La2Ir2Al3 (C2/m, #12) / PBEsol / formation enthalpy -0.77 eV/atom
Ga2TeSe, neutral V_{Se} in a sheet, 32 atoms per supercell / r2SCAN+D3(BJ) / ionization potential (IP) 5.43 eV
La4NS3Cl3 (P6_3mc, #186), P_{N}, sublattice concentration 1/4 / DD-PBE0 / computed max. energy gap near EF 3.598 eV / computed ε(lowest unoccupied) − ε(highest occupied) 3.598 eV
MnPtFe10 (P1) / LDA / DOS near EF (about ±0.4 eV) 1.386 states/eV per atom / maximum spin magnetic moment on a single atom 0.000 μB
HfTiV2Ge2 (Cmcm, #63) / BEEF-vdW (remark: doubtful: it includes the strain energy of another functional's geometry) / formation enthalpy -0.54 eV/atom
Y3NiSn5 (P31m), neutral Sn vacancy (10-fold site), 27-atom cell / r²SCAN / DOS near EF (about ±0.4 eV) 0.550 states/eV per atom
Mg2VIn3S8 (R-3m, #166), neutral Mg_{i}, 28 atoms per supercell / r²SCAN / maximum atomic displacement in the host lattice 1.821 Å
BaLaNO (Pca21) / r2SCAN+D3(BJ) (remark: doubtful: it relaxed to a cell whose proportions differ from the given one's by over 8%) / formation enthalpy -2.13 eV/atom
MoSTe (P3m1, #156) / HSEsol / computed ε(lowest unoccupied) − ε(highest occupied) 0.146 eV
Ca2Ir4InGe3 (C222, #21), As_{Ge} (5-fold site), sublattice concentration 1/9 / HSE06 / DOS near EF (about ±0.4 eV) 0.283 states/eV per atom
BaPd3Ga2 (P6/mmm, #191) / r²SCAN / DOS near EF (about ±0.4 eV) 0.299 states/eV per atom
BiIn2Sb3Te9 (Cm, #8), two-dimensional crystal, 1 layer thick / HSE06+D3 / ⟨dNN⟩ 2.962 Å / thickness between the outermost atoms 7.370 Å / a 4.262 Å / lattice constant b 22.00 Å
Sr6Se2Te3S (Cm, #8) / LDA / reciprocal of the direction-averaged inverse hole effective mass 0.402 m_0
TaCo(10-10) surface (P6_3/mmc, #194), 12.9 Å thick layer / r²SCAN / DOS near EF (about ±0.2 eV) 1.208 states/eV per atom
Mg4Ir2GeSi (P-6m2, #187) / r2SCAN+SOC / DOS near EF (about ±0.4 eV) 0.281 states/eV per atom
rutile GeO2, Mg_{Ge}, sublattice concentration 1/8 / HISS / computed max. energy gap near EF 3.608 eV / net μ_spin per cell 2 μB / maximum spin magnetic moment on a single atom 0.329 μB [experiment: undoped GeO2 (rutile, P42/mnm): band gap = 4.68 eV (10 K, optical absorption)]
Zr6GeBi2 (P-62m) / r2SCAN+SOC (remark: doubtful: it includes the strain energy of another functional's geometry) / formation enthalpy -0.57 eV/atom
Cs2KI3 (P-3m1, #164) / r²SCAN / V/N 53.9 A^3/atom
Cd3HgTe4 (Amm2) / r²SCAN / V/N 37.0 A^3/atom
Nb2PtSi2 (C2/m) / r2SCAN+rVV10 / DOS near EF (about ±0.4 eV) 0.366 states/eV per atom
CoRuCu10 (Cm, #8) / PBEsol / K0 181 GPa
Pd6BBi2(111) surface (Fm-3m, #225), 4.8 Å thick layer / vdW-DF2 (remark: doubtful) / DOS near EF (about ±0.2 eV) 0.661 states/eV per atom
Au4Cu4Sn (I4/m, #87) / PET-OMAD-S (machine-learned potential) (remark: doubtful: it relaxed to a cell whose proportions differ from the given one's by over 8%) / elastic stiffness constant C44 26.04 GPa / VRH Poisson's ratio 0.432 / vL (polycrystal) 3.296 km s⁻¹ / S-wave velocity of the polycrystalline material 1.137 km s⁻¹ / ΘD (elastic) 155.1 K
MgY2F8(010) surface (C2/m, #12), 10.5 Å thick layer / vdW-DF-cx / computed minimum vertical band gap 6.429 eV
Ag4Sn (I4/m, #87) / PET-OMat-S (machine-learned potential) / V/N 19.1 A^3/atom
Hf4C2SbTe (P-6m2, #187), Si_{C}, sublattice concentration 1/8 / r2SCAN+SOC / ΔE_sub 1.73 eV
Mg4ZrAg5(101) surface (P4/mmm, #123), 12.4 Å thick layer / r²SCAN / work function φ 3.82 eV
La2Zn3Ga2 (C2/m, #12) / PBEsol / V/N 20.7 A^3/atom
MnCoPt2Pd2Ni10 (I4/mmm, #139) / PBEsol+DMFT / maximum dynamically screened moment of a d shell in the paramagnetic state 3.758 μB / highest instantaneous on-site magnetic moment of the d electrons 3.882 μB
L12 Ag3In, Sr_{Ag}, sublattice concentration 1/24 / HSE06 (remark: doubtful) / ΔE_sub 0.24 eV
Nb3CN2 (Cmc2_1, #36), neutral V_{Nb} (next to 1 C and 5 N), 24 atoms per supercell / revTPSS / DOS near EF (about ±0.4 eV) 0.348 states/eV per atom
KCrO2 (P6_3/mmc, #194) / HSE06 (remark: not the ground state) / maximum spin magnetic moment on a single atom 2.664 μB